DFT results

Ga2 O5 Zn2 (R3m), biaxially strained by -3% in the (10-10) plane by HSE06 => lowest optical phonon at the zone centre (negative if imaginary) 60.23 cm⁻¹
HfZrS2Te2 (P3m1) by PET-MAD-S 1.6 (machine-learned potential) (remark: doubtful: it includes the strain energy of another functional's geometry) => energy of formation -1.4 eV/atom
barium silicide (P6/mmm) by HSE06 => volume 25 Å³/atom; vs experiment: volume = 26.87 Å³/atom (diffraction)
As1 La2 Te1 (R-3m) by LDA => volume 30 Å³/atom
Co1 Cs2 F1 S2 (P-3m1) by HSE06 => mean electron mass 0.84 m_e
HfTiN2O (I4mm), -0.8% biaxial strain in the (110) plane by PBEsol (remark: doubtful) => static permittivity 24
Al2 Ir2 Mg1 Ni1 Zr3 (Amm2) by r²SCAN => phonon-limited resistivity at 300 K 51 μΩ cm
ordered LiIn₀.₅Ga₀.₅S₂ (I-4) by r²SCAN => hole mass (harmonic mean over directions) 0.709 m_e
Bi1 In1 S2 (R-3m) by mBEEF => volume 27 Å³/atom
Cd2MgS2Te (Imm2) by r²SCAN => lowest optical phonon at the zone centre (negative if imaginary) 44.83 cm⁻¹, mean lattice thermal conductivity at 300 K 6.247 W/(m K), mean lattice thermal conductivity at 300 K with a single isotope of each element 6.433 W/(m K)
Hf1 O8 Pb6 (Fm-3m) by PBEsol => lowest optical phonon at the zone centre (negative if imaginary) -199.5 cm⁻¹
ordered Ga₀.₈Al₀.₂P₀.₂As₀.₈ (R3m) by PBEsol => energy of formation -0.4 eV/atom
LiTiTe2 (P-3m1), on the lattice of LiScTe2 by GAM => lowest optical phonon at the zone centre (negative if imaginary) 75.60 cm⁻¹
Ga2 N4 Si1 Zn1 (I-42m) by PBEsol (remark: without LO-TO splitting) => top optical phonon 800 cm-1
C2 P2 Ti1 V3 (P3m1) by MACE-MPA-0 (machine-learned potential) => lowest optical phonon at the zone centre (negative if imaginary) 139.4 cm⁻¹
Mo1 Ru3 (Pmm2) by r²SCAN => volume 14 Å³/atom
Zr2MoAg (P4/mmm) by PBEsol => phonon-limited resistivity at 300 K 27 μΩ cm
ordered InAl₀.₅Ga₀.₅BN₃ (P1) by r²SCAN => lowest optical phonon at the zone centre (negative if imaginary) 118.5 cm⁻¹
dimagnesium titanate (Imma) by HSE06 => density 3.566 g/cm³, mean distance to the nearest neighbour 1.896 Å, lattice constant a 5.874 Å, lattice constant b 12.04 Å, lattice constant c 8.453 Å, mean distance from the Ti site to its 4 nearest neighbours 1.822 Å; vs experiment: Mg2TiO4 (Fd-3m): density = 3.53 g/cm³ (298 K)
Ag1 Ga2 In1 La1 (Imm2) by HSE06 => density of states within about 0.2 eV of the Fermi level 0.200 states/eV per atom
Fe1 Mn4 (I4/m), under an applied pressure of 4 GPa by MS-B86bl => density of states within about 0.4 eV of the Fermi level 0.929 states/eV per atom, largest spin moment on one atom 2.046 μB
Rb2TlGaSe6 (Cm), on the lattice of K2TlGaSe6 by r²SCAN => theoretical smallest direct gap 0.467 eV
ordered In₀.₆Al₀.₄P₀.₄Sb₀.₆ (R3m), in the unit cell of In₃Al₂As₂Sb₃ by SOGGA11 (remark: without LO-TO splitting) => top optical phonon 380 cm-1
ordered AlSb₀.₅As₀.₅ (P4/mmm), under uniaxial strain of +2.4% in the [110] direction, other dimensions fixed by TM (remark: doubtful) => energy relative to the unstrained cell 5.383 meV/atom
Ag1 Ca2 N1 Sr1 (P4/mmm) by r²SCAN => energy of formation -0.6 eV/atom
S3 Se1 V1 W1 (P3m1) by r2SCAN-L (remark: doubtful: it includes the strain energy of another functional's geometry) => energy of formation -0.9 eV/atom
B6 N1 P5 (Pmm2) by r2SCAN+D3(BJ)-ATM => theoretical band gap 1.1 eV
Bi1 In1 Sb2 Se6 (Imm2) by rSCAN (remark: doubtful: it includes the strain energy of another functional's geometry) => energy of formation -0.1 eV/atom
Ca3 Mg1 (P6₃/mmc) by PET-OMAD-S (machine-learned potential) => energy of formation 0.0 eV/atom
I2 Li4 O1 (I4/mmm) by PBEsol => volume 18 Å³/atom
Ga1 K1 S4 Sn1 (I-4), biaxially strained by +0.75% in the (001) plane by r²SCAN => lowest optical phonon at the zone centre (negative if imaginary) 73.11 cm⁻¹, mean electronic relative permittivity 4.403, long-wavelength refractive index (mean over directions) 2.098, birefringence (extraordinary less ordinary index) -0.060
CdS (R3m), +2.25% biaxial strain in the (0001) plane, other dimensions held by HSE06 => theoretical band gap 2.0 eV; vs experiment: unstrained CdS (phase not stated): band gap = 2.4 eV (direct, bulk)